DFT results

According to PBEsol, rock-salt AsY [#225] has a density of states within about 0.2 eV of the Fermi energy of 0.116 states/eV per atom, an intraband plasma frequency ω_p (isotropic average) of 2.534 eV and a product of resistivity and electron mean free path, averaged over directions of 56.01 10⁻¹⁶ Ω m². At the PBEsol level, ZrB2 [P6/mmm] (on the lattice of TaB2) shows a density of states within about 0.2 eV of the Fermi energy of 0.099 states/eV per atom, an intraband plasma frequency ω_p (isotropic average) of 4.622 eV, an in-plane Drude plasma frequency of 4.766 eV, a c-axis Drude plasma frequency of 4.322 eV, a product of resistivity and electron mean free path, averaged over directions of 21.86 10⁻¹⁶ Ω m² and a product of resistivity and electron mean free path in the ab plane of 20.17 10⁻¹⁶ Ω m². According to r²SCAN, Na2Zn [#140] (lattice parameters set to Na2Au values) has a density of states within about 0.2 eV of the Fermi energy of 0.374 states/eV per atom, an intraband plasma frequency ω_p (isotropic average) of 6.213 eV, an in-plane Drude plasma frequency of 4.963 eV, a c-axis Drude plasma frequency of 8.159 eV, a product of resistivity and electron mean free path, averaged over directions of 12.87 10⁻¹⁶ Ω m² and a product of resistivity and electron mean free path in the ab plane of 17.76 10⁻¹⁶ Ω m². At the PBE level, rock-salt ScP [Fm-3m] shows a density of states within about 0.2 eV of the Fermi energy of 0.128 states/eV per atom, a Hill shear modulus of 63.91 GPa, a VRH-averaged elastic modulus E of 157.6 GPa, an elastic tensor component C11 of 221.2 GPa, an elastic tensor component C12 of 36.66 GPa and an elastic tensor component C44 of 49.79 GPa. At the LDA level, TiIrAl2 [I-4m2] (on the lattice of TiAgAl2) shows a density of states within about 0.2 eV of the Fermi energy of 0.601 states/eV per atom and a mean carrier speed at the Fermi energy of 3.615 10⁵ m/s. According to LDA, AlCu [#166] has a density of states within about 0.2 eV of the Fermi energy of 0.303 states/eV per atom. According to SCAN, Ge2LaPd2 [#139] has a density of states within about 0.2 eV of the Fermi energy of 0.510 states/eV per atom. At the PBE level, rock-salt CZr (at 3 gigapascals) shows a density of states within about 0.2 eV of the Fermi energy of 0.150 states/eV per atom and a mean carrier speed at the Fermi energy of 5.657 10⁵ m/s. According to PBE+D3(BJ), NaAlSi [P4/nmm] (-2% biaxial strain in the (001) plane) has a density of states within about 0.2 eV of the Fermi energy of 0.161 states/eV per atom, a strain energy E_s of 6.455 meV atom⁻¹ and a mean in-plane stress (negative in compression) of -2.555 GPa. According to rVV10, beta-brass (CuZn) has a density of states within about 0.2 eV of the Fermi energy of 0.254 states/eV per atom, a mean carrier speed at the Fermi energy of 12.89 10⁵ m/s, an intraband plasma frequency ω_p (isotropic average) of 9.604 eV and a product of resistivity and electron mean free path, averaged over directions of 7.260 10⁻¹⁶ Ω m². At the LDA (VWN) level, SnSb [I4mm] shows a density of states within about 0.2 eV of the Fermi energy of 0.353 states/eV per atom and a mean carrier speed at the Fermi energy of 12.31 10⁵ m/s. According to PBEsol, AlLi2Rh [#216] has a density of states within about 0.2 eV of the Fermi energy of 0.328 states/eV per atom, a mean carrier speed at the Fermi energy of 7.808 10⁵ m/s, a Hill shear modulus of 40.13 GPa, a VRH-averaged elastic modulus E of 104.5 GPa, an elastic tensor component C11 of 116.5 GPa and an elastic tensor component C12 of 73.22 GPa. According to rev-vdW-DF2, AlB2-type B2Nb [#191] (at 8 gigapascals) has a density of states within about 0.2 eV of the Fermi energy of 0.333 states/eV per atom and a mean carrier speed at the Fermi energy of 8.394 10⁵ m/s. According to WC, rock-salt CTa [#225] has a density of states within about 0.2 eV of the Fermi energy of 0.314 states/eV per atom and a mean carrier speed at the Fermi energy of 9.577 10⁵ m/s. At the PBE level, ordered Sn0.5Ge0.5 [#186] shows a density of states within about 0.2 eV of the Fermi energy of 0.037 states/eV per atom. At the PBEsol level, B2 ScAg [Pm-3m] (+1% uniaxial strain along [001]) shows a density of states within about 0.2 eV of the Fermi energy of 0.838 states/eV per atom, a mean carrier speed at the Fermi energy of 4.442 10⁵ m/s, an intraband plasma frequency ω_p (isotropic average) of 5.013 eV, an in-plane Drude plasma frequency of 4.983 eV, a c-axis Drude plasma frequency of 5.072 eV and a product of resistivity and electron mean free path, averaged over directions of 10.27 10⁻¹⁶ Ω m². According to LDA, rock-salt CHf (sheared by +4.5% between the [001] and [110] axes) has a density of states within about 0.2 eV of the Fermi energy of 0.145 states/eV per atom, an intraband plasma frequency ω_p (isotropic average) of 3.561 eV, a product of resistivity and electron mean free path, averaged over directions of 27.22 10⁻¹⁶ Ω m², a strain energy E_s of 13.51 meV atom⁻¹ and a shearing stress (τ) of 7.987 GPa. Measurements on YS (Fm-3m) find a shear modulus of 48.9 GPa (from the elastic constants, on a single crystal), a Young's modulus of 125.5 GPa (single crystal, isotropic average of ultrasonic single-crystal elastic constants), a C11 of 250 GPa and a C12 of 20 GPa. At the PBEsol level, rock-salt YS [Fm-3m] shows a density of states within about 0.2 eV of the Fermi energy of 0.438 states/eV per atom, a mean carrier speed at the Fermi energy of 9.013 10⁵ m/s, a Hill shear modulus of 49.74 GPa, a VRH-averaged elastic modulus E of 128.7 GPa, an elastic tensor component C11 of 262.9 GPa and an elastic tensor component C12 of 24.92 GPa. At the PW91 level, C2TaZr [#187] shows a density of states within about 0.2 eV of the Fermi energy of 0.538 states/eV per atom and a mean carrier speed at the Fermi energy of 4.165 10⁵ m/s. Measurements on PdTe2 (P-3m1) find a plasma energy of 4.5 eV (roughly, in the basal plane, at a low temperature, from the optical conductivity's spectral weight, on a single crystal). Measurements on unstrained PdTe2 (P-3m1) find a plasma energy of 4.5 eV (in the basal plane, 10 K, infrared reflectivity). At the WC level, PdTe2 [#164] (+1.6% equibiaxial strain in (0001)) shows a density of states within about 0.2 eV of the Fermi energy of 0.489 states/eV per atom, a mean carrier speed at the Fermi energy of 6.884 10⁵ m/s, an intraband plasma frequency ω_p (isotropic average) of 5.750 eV, an in-plane Drude plasma frequency of 5.953 eV, a c-axis Drude plasma frequency of 5.319 eV and a product of resistivity and electron mean free path, averaged over directions of 12.47 10⁻¹⁶ Ω m². According to LDA, Ti2GaC MAX phase [P63/mmc] (on the lattice of Ti2AlC) has a density of states within about 0.2 eV of the Fermi energy of 0.340 states/eV per atom. According to PBEsol, In2Ni [#140] (remark: doubtful) has a density of states within about 0.2 eV of the Fermi energy of 0.442 states/eV per atom. According to PBEsol, Al3Pt2 [#164] (+3% equibiaxial strain in (0001)) has a density of states within about 0.2 eV of the Fermi energy of 0.189 states/eV per atom, an intraband plasma frequency ω_p (isotropic average) of 5.440 eV, an in-plane Drude plasma frequency of 5.881 eV, a product of resistivity and electron mean free path, averaged over directions of 16.50 10⁻¹⁶ Ω m², a product of resistivity and electron mean free path in the ab plane of 14.12 10⁻¹⁶ Ω m² and a ρλ product along [001] of 24.91 10⁻¹⁶ Ω m². According to PBEsol, CsCl-type LaIn [Pm-3m] has a density of states within about 0.2 eV of the Fermi energy of 0.585 states/eV per atom, a mean carrier speed at the Fermi energy of 3.321 10⁵ m/s, a Hill shear modulus of 22.08 GPa, a VRH-averaged elastic modulus E of 58.36 GPa, an elastic tensor component C11 of 65.75 GPa and an elastic tensor component C12 of 48.79 GPa.